compound & symmetry & system & theory & remark & E_vac − E_CBM [eV] & measured \\
\hline
rhombohedral gallium aluminum arsenide Ga₂Al₃As₅ (112̄0) & R3m & 6.1 Å thick film & GGA-PBE & - & 4.88 & - \\
wurtzite cadmium telluride (101̄0) & - & 11.9 Å thick film & GGA-PBEsol & - & 4.05 & CdTe (F-43m): electron affinity 4.28 eV \\
magnesium titanate & - & neutral O monovacancy (VO) in a sheet, 30-atom simulation cell & r²SCAN & doubtful & 3.12 & - \\
beta-silicon nitride (0001) & - & 7.3 Å thick film & optB88-vdW & - & 4.14 & Si3N4 (amorphous): electron affinity 2 eV \\
tetragonal indium gallium antimonide In₂GaSb₃ (100) & I4̄m2 & 4.5 Å thick film & GGA-PBEsol & - & 4.05 & - \\
intermetallic Rb₃Bi & - & film with its surfaces parallel to the (0001) planes, thickness ≈ 12 Å, K substituted for the outermost Rb & WC & - & 2.23 & - \\
tetragonal gallium phosphate (100) & I4̄ & 9.9 Å thick film & GGA-PBEsol & - & 5.27 & - \\
tetragonal In₃AsSb₂ (100) & I4̄m2 & 6.9 Å thick film & HSE03 & - & 4.22 & - \\
Al₂TeSe & - & two-dimensional (2D) nanosheet & LAK & doubtful & 3.28 & - \\
rhombohedral gallium aluminum oxide GaAlO₃ (0001) & R3̄ & 4.5 Å thick film & PBE0@PBE & - & 2.40 & - \\
wurtzite gallium nitride (101̄0) & P6₃mc & 8.3 Å thick film & r²SCAN+D4 & - & 3.89 & electron affinity 4.06 eV ((10-10) face, scanning tunnelling spectroscopy in vacuum) \\
ferroelectric LiNbO3 & R3c & (11-20) surface, 10.3 Å film & HSE06@PBE & - & 3.08 & LiNbO3 (R3c): electron affinity 1.5 eV \\
rhombohedral potassium lutetium sulfide (112̄0) & R3̄m & 8.0 Å thick film & GGA-PBE & - & 2.09 & - \\
rhombohedral GaInAsBi (112̄0) & R3m & 8.9 Å thick film & GGA-PBEsol & - & 3.82 & - \\
tetragonal potassium tetrafluoroaluminate (100) & I4̄m2 & 18.3 Å thick film & GGA-PBE & - & 2.78 & - \\
trigonal copper(I) iodide & P3m1 & two-dimensional (2D) nanosheet, 2-layer stack & PBEsol+D3(BJ) & - & 2.46 & CuI (F-43m): electron affinity 3 eV \\
Al2B3P5 & Cm & (010) surface, 3.4 Å film & HSE06@PBE & - & 3.78 & - \\
monoclinic magnesium zinc mercury oxide Mg₃Zn₂HgO₆ (100) & C2 & 14.7 Å thick film & PBE+U+D3(BJ) & - & 4.66 & - \\
tetragonal Li₂ClF (110) & P4/mmm & 7.1 Å thick film & HSE06+D3(BJ) & - & 1.02 & - \\
monoclinic cadmium mercury zinc sulfide CdHgZn₂S₄ (010) & Cm & 7.9 Å thick film & GGA-PBEsol & - & 4.22 & - \\
tetragonal aluminum thiophosphate (100) & I4̄ & 11.1 Å thick film & HSEsol & - & 4.21 & - \\
rhombohedral cadmium tin telluride CdSnTe₃ (112̄0) & R3m & 4.4 Å thick film & GGA-PBE & - & 3.95 & - \\
gallium selenide & - & neutral Se monovacancy (VSe) in a sheet, +2% in-plane biaxial strain, 36-atom supercell & PBE+D3 & - & 4.70 & - \\
Ge₂AsP & - & two-dimensional (2D) nanosheet & DFT-LDA & - & 4.22 & - \\
tetragonal magnesium telluride MgTe₃ (100) & P4̄2₁m & 11.7 Å thick film & GGA-PBEsol & doubtful: the cells may differ in a second way, such as a distortion that only some of them made, so their differences needn't come from the stated change & 4.34 & - \\
rhombohedral BiSbSTe₂ & R3m & two-dimensional (2D) nanosheet, 1 monolayer & r²SCAN+D3(BJ) & doubtful & 4.19 & - \\
A-lanthanum oxide (001) & - & 6.0 Å thick film & vdW-DF-cx & - & 1.43 & La2O3 (P-3m1): electron affinity 1.9 eV \\
HfC & P63/mmc & (0001) surface, 4.6 Å film & r²SCAN & - & 2.72 & - \\
Bi2Te3 & R-3m & sheet, 1 layer & vdW-DF-C09 & - & 4.30 & Bi2Te3 (R-3m): electron affinity 5.2 eV \\
zinc-blende CdSe & F-43m & (110) surface, 12.9 Å film & GGA-PBEsol & - & 4.56 & CdSe (hexagonal, P63mc): electron affinity 4.95 eV \\
tetragonal barium strontium chloride BaSrCl₄ (101) & P4/mmm & 4.1 Å thick film & HSE06@PBE & - & 1.75 & - \\
zinc-blende ZnS & F-43m & (110) surface, 3.8 Å film & HSE06@PBE & - & 3.06 & electron affinity 3.8 eV ((110) face, photoemission ionisation energy minus band gap) \\